Calculated properties

## WC-type TaAs
PBE results
volume: 17.6 Å³ per atom

## Ru₃TaAl₂ [No. 123]
PBE results
volume: 14.4 Å³ per atom

## Ti₂SSe₃ [No. 156]
LDA results
volume: 19.1 Å³ per atom

## wurtzite InAs
PBE results
volume: 29.6 Å³ per atom
experimental value: InAs (F-43m): volume = 27.79 Å³/atom (diffraction)

## NbTaRb₂O₆ [No. 225]
WC results
volume: 13.0 Å³ per atom

## TaNbO5 [Pm], -0.75% uniaxial strain along [100]
PBE results
volume: 14.1 Å³ per atom

## NiPd₂PtSi₂ [No. 115], ε_biax = +1.5% in the (100) plane
PBEsol results
volume: 14.7 Å³ per atom

## MoWTaP₃ [No. 156]
MACE-MPA-0 (machine-learned potential) results
volume: 14.6 Å³ per atom

## HfSi₅N₈ [No. 6]
PBE results
volume: 11.6 Å³ per atom

## Ni₃Co₃Fe₂ [No. 99], ε_biax = +4.5% in the (110) plane
MACE-MPA-0 (machine-learned potential) results
volume: 12.0 Å³ per atom

## NbTa₃HfC₅ [No. 44], ε_biax = -0.75% in the (001) plane
PBE results
volume: 11.3 Å³ per atom

## InGaScAlO6 [R3], -3% uniaxial strain along [0001]
PBE results
volume: 10.8 Å³ per atom

## CdMgC2S6 [R-3]
PET-OMat-S (machine-learned potential) results
volume: 19.8 Å³ per atom

## Ge3STe2 [I4/mmm]
PBEsol results
volume: 23.7 Å³ per atom

## alpha-SnS [No. 62]
rVV10 results
volume: 26.0 Å³ per atom
experimental value: volume = 24.54 Å³/atom (diffraction)

## PtIr₇ [No. 65], ε_biax = -1.2% in the (010) plane
GFN1-xTB (tight binding) results
volume: 15.4 Å³ per atom

## PdFe₃ [No. 166]
LDA results
volume: 12.0 Å³ per atom
experimental value: PdFe3 (Pm-3m): volume = 13.91 Å³/atom (diffraction)

## B2 NiAl [Pm-3m]
AM05 results
volume: 11.8 Å³ per atom
experimental value: volume = 11.96 Å³/atom (diffraction)

## IrNi [No. 221], under an applied pressure of 1.5 GPa
PBEsol results
volume: 12.2 Å³ per atom

## RhTi₂ [No. 140]
revTPSS results
volume: 16.0 Å³ per atom

## ZnIn5 [R32], +0.5% biaxial strain in the (0001) plane
PBEsol results
volume: 24.2 Å³ per atom

## Sc₂O₃ [No. 12]
rigid-ion Morse (force field) results
volume: 12.2 Å³ per atom
experimental value: Sc2O3 (Ia-3): volume = 11.92 Å³/atom (diffraction)

## GeSi₅N₈ [No. 6], ε_biax = -2% in the (001) plane
GFN1-xTB (tight binding) results
volume: 11.3 Å³ per atom

## Si₃P₄ [No. 173]
PET-OMat-S (machine-learned potential) results
volume: 21.7 Å³ per atom